Computed values

## Tl2Pb2Se3 in P-1
r2SCAN results
lattice constant a: 4.357 Å
lattice constant b: 7.032 Å
lattice constant c: 7.600 Å

## FeRuLaSi2 in I-4m2, substitutional yttrium impurity at the lanthanum site, 1/5 substitution
r2SCAN results
lattice constant a: 4.127 Å
lattice constant c: 9.860 Å
mean distance from the doped site to its 18 nearest neighbours: 3.241 Å
change in volume per atom: -1.743 %

## Co5Ta in Cmmm
r2SCAN results
lattice constant a: 3.563 Å
lattice constant b: 10.99 Å
lattice constant c: 3.572 Å

## UNa2TeO7 in Ama2, substitutional lead impurity at the sodium site (8-fold site), 1/8 substitution
PBEsol results
lattice constant a: 7.588 Å
lattice constant b: 10.43 Å
lattice constant c: 7.571 Å
mean distance from the doped site to its 8 nearest neighbours: 2.663 Å
change in volume per atom: 0.767 %

## pyrite-type MgO2, substitutional gallium impurity at the magnesium site, 1/16 substitution
r2SCAN results
lattice constant a: 4.837 Å
mean distance from the doped site to its 6 nearest neighbours: 2.005 Å
change in volume per atom: 0.183 %

## Al8Mn5 in R3m, substitutional silicon impurity at the aluminum site (next to 8 Al and 3 Mn), 1/16 substitution
PBEsol results
lattice constant a: 12.48 Å
lattice constant c: 7.539 Å
mean distance from the doped site to its 11 nearest neighbours: 2.673 Å
change in volume per atom: -1.038 %

## PtRu in P4/nmm
r2SCAN results
lattice constant a: 2.712 Å
lattice constant c: 7.825 Å

## CeLi2N2 in P-3m1, substitutional sulfur impurity at the nitrogen site, 1/12 substitution
PBEsol results
lattice constant a: 3.590 Å
lattice constant c: 5.543 Å
mean distance from the doped site to its 7 nearest neighbours: 2.493 Å
change in volume per atom: 4.558 %

## Li2InGaSe4 in I-4
r2SCAN results
lattice constant a: 5.931 Å
lattice constant c: 11.29 Å

## B2 AlPd, substitutional germanium impurity at the aluminum site, 1/16 substitution
r2SCAN results
lattice constant a: 3.055 Å
mean distance from the doped site to its 8 nearest neighbours: 2.660 Å
change in volume per atom: 0.359 %

## Ruddlesden-Popper ZrBa2O4 in I4/mmm, substitutional gadolinium impurity at the barium site, 1/10 substitution
PBEsol results
lattice constant a: 4.178 Å
lattice constant c: 13.11 Å
mean distance from the doped site to its 9 nearest neighbours: 2.707 Å
change in volume per atom: -1.362 %

## GaIn2As2Sb in I-4m2
r2SCAN results
lattice constant a: 4.314 Å
lattice constant c: 18.44 Å

## Al2InP2Sb in Cm, substitutional selenium impurity at the phosphorus site (next to 2 Al and 2 In), Se doping level: 12.5%
r2SCAN results
lattice constant a: 13.57 Å
lattice constant b: 4.209 Å
lattice constant c: 5.831 Å
mean distance from the doped site to its 4 nearest neighbours: 2.634 Å
change in volume per atom: 1.483 %

## CaCuBi in P63mc
PBEsol results
lattice constant a: 4.590 Å
lattice constant c: 7.543 Å

## CuYSi in P4/nmm
r2SCAN results
lattice constant a: 4.089 Å
lattice constant c: 6.582 Å

## Ni6PtCo2Fe3 in P3m1, substitutional silver impurity at the nickel site (site 2 of 6), Ag doping level: 16.7%
r2SCAN results
lattice constant a: 2.587 Å
lattice constant c: 25.05 Å
mean distance from the doped site to its 12 nearest neighbours: 2.683 Å
change in volume per atom: 5.245 %

## CoMn2Cr in Fm-3m, substitutional iron impurity at the cobalt site, 1/8 substitution
r2SCAN results
remark: doubtful
lattice constant a: 5.870 Å
mean distance from the doped site to its 8 nearest neighbours: 2.533 Å
change in volume per atom: -0.506 %

## SnAg2BaSe3Te in P1, substitutional cadmium impurity at the silver site (site 1 of 2), 1/8 substitution
PBEsol results
lattice constant a: 6.648 Å
lattice constant b: 6.592 Å
lattice constant c: 6.765 Å
mean distance from the doped site to its 5 nearest neighbours: 2.879 Å
change in volume per atom: 0.345 %

## antiferrodistortive TiSrO3
r2SCAN results
lattice constant a: 5.518 Å
lattice constant c: 7.827 Å
expt.: a = 5.507, c = 7.796 Å (50 K)

## Ag2Au5Pd2 in C2/m
r2SCAN results
lattice constant a: 9.038 Å
lattice constant b: 4.104 Å
lattice constant c: 8.582 Å
density: 15.51 g/cm³
mean distance to the nearest neighbour: 2.829 Å
β of the conventional cell: 108.0 °

## DySBr in Pmmn
rVV10 results
lattice constant a: 4.100 Å
lattice constant b: 5.420 Å
lattice constant c: 7.896 Å
density: 5.195 g/cm³
mean distance to the nearest neighbour: 2.777 Å
mean spacing of the layers: 7.896 Å
expt.: density 5.24 g/cm³ (FeOCl type, X-ray density)

## In4AgZr5 in P4/mmm, substitutional mercury impurity at the indium site (site 1 of 2), 1/16 substitution
r2SCAN results
lattice constant a: 3.139 Å
lattice constant c: 21.75 Å
mean distance from the doped site to its 12 nearest neighbours: 3.132 Å
change in volume per atom: -0.190 %

## CuNiCoTi in Pmmm, substitutional gold impurity at the nickel site, 1/8 substitution
r2SCAN results
lattice constant a: 3.365 Å
lattice constant b: 3.646 Å
lattice constant c: 3.856 Å
mean distance from the doped site to its 12 nearest neighbours: 2.632 Å
change in volume per atom: 2.178 %

## PbMgF6 in R-3, substitutional indium impurity at the lead site, 1/4 substitution
r2SCAN results
lattice constant a: 5.170 Å
lattice constant c: 14.23 Å
mean distance from the doped site to its 6 nearest neighbours: 2.073 Å
change in volume per atom: -0.042 %

## AgHS in Ama2
r2SCAN results
lattice constant a: 6.044 Å
lattice constant b: 6.254 Å
lattice constant c: 5.661 Å

## GaPt2Zr2Sb in Fdd2, substitutional bismuth impurity at the antimony site, 1/4 substitution
r2SCAN results
lattice constant a: 8.921 Å
lattice constant b: 8.926 Å
lattice constant c: 12.59 Å
mean distance from the doped site to its 4 nearest neighbours: 2.798 Å
change in volume per atom: 0.753 %

## Ni4Co3Fe3 in P3m1, substitutional zinc impurity at the cobalt site (next to 6 Co, 3 Fe and 3 Ni), Zn doping level: 11.1%
r2SCAN results
lattice constant a: 2.491 Å
lattice constant c: 20.53 Å
mean distance from the doped site to its 12 nearest neighbours: 2.517 Å
change in volume per atom: 0.863 %

## Hf2Nb2CN3 in P2/m
r2SCAN results
lattice constant a: 5.347 Å
lattice constant b: 3.102 Å
lattice constant c: 5.458 Å
density: 10.95 g/cm³
mean distance to the nearest neighbour: 2.204 Å
β of the conventional cell: 91.17 °

## TaAs in I41md
r2SCAN results
lattice constant a: 3.437 Å
lattice constant c: 11.76 Å
expt.: a = 3.431, c = 11.625 Å

## PdPt2B in Cmcm
r2SCAN results
lattice constant a: 3.369 Å
lattice constant b: 11.59 Å
lattice constant c: 5.478 Å
density: 15.75 g/cm³
mean distance to the nearest neighbour: 2.230 Å
shortest distance between two atoms: 2.220 Å

## VTe5, Br substituting for Te (6-fold site) in a sheet, 1 in 30
r2SCAN results
lattice constant a: 3.901 Å
lattice constant b: 13.79 Å
height between the outermost atoms: 4.953 Å
mean distance from the doped site to its 6 nearest neighbours: 3.091 Å
change in area per atom: 0.281 %

## C11b AlCr2 in I4/mmm, substitutional zirconium impurity at the aluminum site, 1/9 substitution
r2SCAN results
lattice constant a: 2.943 Å
lattice constant c: 8.771 Å
mean distance from the doped site to its 14 nearest neighbours: 2.780 Å
change in volume per atom: 2.507 %